PBEsol run on ordered Cd0.5Zn0.5Se (Cm) finished: hole effective mass mh* harmonically averaged over directions = 0.192 m_e
PBE run on BaSrGe2O6 (P4/mmm) finished: lowest ω_opt(Γ) (< 0 if imaginary) = 112.3 1/cm
PBE run on cubic perovskite lanthanum gallate finished: energy per atom referenced to the R-3c structure = 57.32 meV/atom
vdW-DF2 run on CdCl2, sheet, +1% biaxial strain in its plane finished: strain-induced change in total energy = 0.915 meV/atom, mean normal membrane stress (tension positive) = 0.324 N/m
PBE run on CuGaSSe (Aem2) finished: cell volume per atom = 21.2 A^3/atom
r2SCAN+rVV10 run on TlBiMo2O6 (Pmm2), -3% biaxial strain parallel to (100) (remark: doubtful) finished: strain-induced change in total energy = 30.76 meV/atom
PBEsol run on Pt2Al9 (P21/c), +0.75% biaxial strain in the (001) plane finished: N(E) within ~0.4 eV of EF = 0.277 states/eV per atom, average in-plane stress (tensile positive) = 1.777 GPa
Stillinger-Weber (force field) run on Zn3S2Se (P3m1), at a pressure of 3 GPa finished: cell volume per atom = 20.2 A^3/atom
LDA run on rutile titanium dioxide (P4_2/mnm), -1.5% biaxial strain parallel to (110) (remark: without LO-TO splitting) finished: highest Γ-point phonon frequency = 848 1/cm; vs lab value: unstrained TiO2 (rutile, P42/mnm): highest zone-centre phonon 826 cm⁻¹ (Raman)
PBE+D4 run on CaCl2 (Fm-3m), +3% biaxial strain in the (001) plane, other dimensions held finished: calculated lowest direct bandgap = 4.720 eV; vs lab value: unstrained CaCl2 (Pnnm): band gap 10.5 eV (single crystal, XPS and quantum yield)
PBE run on wurtzite MgTe (P63mc), +1.2% biaxial strain in the (0001) plane finished: cell volume per atom = 34.9 A^3/atom; vs lab value: unstrained MgTe (P63mc): volume 33.00 Å³/atom (diffraction)
r2SCAN run on Sn3C5 (P-43m) (remark: doubtful: it includes the strain energy of another functional's geometry) finished: formation enthalpy = 1.15 eV per atom